According to GGA-PBEsol, fluorite-type CoSi2 (Fm-3m) (+0.75% biaxial strain in the (001) plane) (remark: doubtful) has a mean in-plane stress, positive in tension of 1.655 GPa.
At the GGA-PBEsol level, GaInSe₂ (I222, no. 23) (+1.5% biaxial strain in the (001) plane) shows an energy relative to the unstrained cell of 2.239 meV/atom and a mean in-plane stress, positive in tension of 1.024 GPa.
According to GGA-PBEsol, spinel nickel orthogermanate (-0.75% biaxial strain in the (001) plane) has a hole mass (harmonic mean over directions) of 1.652 m_e, a largest spin moment on one atom of 1.537 μB, an energy relative to the unstrained cell of 1.158 meV/atom and a mean in-plane stress, positive in tension of -2.296 GPa. In experiments on unstrained Ni2GeO4 (spinel, Fd-3m), the ordered moment is 2.2 μB (for Ni, neutron diffraction).
At the GGA-PBE level, Ge₂SbScTe₅ (P3m1, no. 156) shows a mean electron effective mass of 0.26 electron masses.
At the GGA-PBEsol level, AlGaInScSe₆ (R3, no. 146) shows a calculated smallest direct gap of 0.663 eV.
At the GFN1-xTB (tight binding) level, CuPt-type GaInP₂ (+1.5% biaxial strain in the (0001) plane) shows a volume of 24.6 Å³ per atom.
According to GGA-PBE, CdSc2O4 (Fd-3m) has a calculated smallest direct gap of 2.742 eV.
At the LDA level, MgTi2O4 (Fd-3m) shows a net magnetic moment of 0.00 μB per atom.
At the GGA-PBEsol level, NiCoB2 (P21/m) (-1% uniaxial strain along [100]) shows a lattice constant a of 3.842 Å, a lattice constant b of 2.972 Å, a lattice constant c of 5.378 Å, a density of 7.532 g/cm³, a mean distance to the nearest neighbour of 1.931 Å and a shortest distance from Co to its first shell of neighbours of 2.071 Å.
According to LDA, Li₂O₆OsTa (R3, no. 146) (-2.4% biaxial strain in the (0001) plane) has a density of states within about 0.2 eV of the Fermi level of 0.523 states/eV per atom, a spin polarisation near the Fermi level of 28.99 % and a largest spin moment on one atom of 1.013 μB.
According to GGA-PBEsol, In6ClBr5 (C2/m) has a calculated smallest direct gap of 0.639 eV.
At the GGA-PBE level, GaSc3N4 (C2/m) shows a calculated band gap of 0.56 eV.
At the PET-MAD-S 1.6 (machine-learned potential) level, AsNb₄P₅Ta₂ (Cm, no. 8) (remark: without LO-TO splitting) shows a highest zone-center phonon frequency of 383 cm⁻¹.
According to SevenNet-0 (machine-learned potential), C16 NiZr₂ has a formation energy of -0.30 eV per atom. Experiment gives NiZr2 (I4/mcm) a formation enthalpy of -93.5 kJ/mol, or -0.323 eV per atom (by direct synthesis calorimetry).
At the GGA-PBEsol level, CdTe₄Zn₃ (P3m1, no. 156) (+1.2% biaxial strain in the (0001) plane) shows a volume of 30.0 Å³ per atom.
At the GW (G0W0@PBE) level, Mo₂S₃Se (P2₁/m, no. 11) (+2.4% biaxial strain in the (001) plane) shows a calculated band gap of 0.98 eV. Experiment gives Mo2S3Se (alloy, P63/mmc) an optical gap of 1.79 eV (1 layer, photoluminescence).